With r2SCAN, we obtain for InTaO4 (space group Cmmm) a bulk modulus of 199 GPa. When InTaO4 (wolframite, P2/c) is measured, the bulk modulus is 179 GPa.
Calculations on Ne at an interstitial site in Fe₂₁Al₂B₆ (space group Fm3̄m, No. 225) with r2SCAN yield a binding energy of one added Ne atom of -6.16 eV, a volume that one added Ne atom takes up of 13.5 Å³ and a change of the cell's net moment with one Ne atom added of 1.18 μB.
With PBEsol, we obtain for BaLa₂Ru (space group Pmmn, No. 59) a volume of 35.8 Å³/atom.
Calculations on Sn₇GeO₈(SO₄)₈ (space group P1̄, No. 2) with r²SCANh yield a theoretical band gap of 4.81 eV.
Calculations on an O vacancy in double perovskite Sr₂LaBiO₆ with the study of a defect (r²SCAN, against HSE06's band edges) yield a defect's formation energy in mid-gap, under the growth that favours it of 1.21 eV.
With r2SCAN, we obtain for a neutral N vacancy in Ti₃Ga₂N (space group P4₁32, No. 213) a change of the net moment by a vacancy of 0.00 μB.
Calculations on the Be₈Sn₈SbAs₁₂P₃(112̄) surface (space group C2, No. 5) with r2SCAN (remark: may be polar) yield a surface energy of 0.89 J/m2.
With r²SCAN+rVV10, we obtain for tetragonal CaTiO3 (space group I4/mcm) a formation energy of -3.51 eV/atom. In experiments on CaTiO3 (Pnma), the formation enthalpy is -1658.5 kJ/mol (298 K).
Calculations on the Ta₄W₂Mo₃(110) surface (space group I4/mmm, No. 139) with r2SCAN (remark: on (110), O next to Mo and Ta, H to Mo and W) yield a barrier to splitting adsorbed H2O in r2SCAN of 0.35 eV and a transition-state energy for splitting H2O in r2SCAN of -0.373 eV.
Calculations on the ErAgSn(101̄2) surface (space group P6₃mc, No. 186) with r2SCAN yield a surface energy of 1.16 J/m2.
With HSE06, we obtain for CuMo2O7 (space group P2/c) a theoretical band gap of 3.66 eV.
With r2SCAN, we obtain for LuAg4 (space group I4/m) a volume of 18.6 Å³/atom. Experiment gives LuAg4 (I4/m) a volume of 18.50 Å³/atom (diffraction).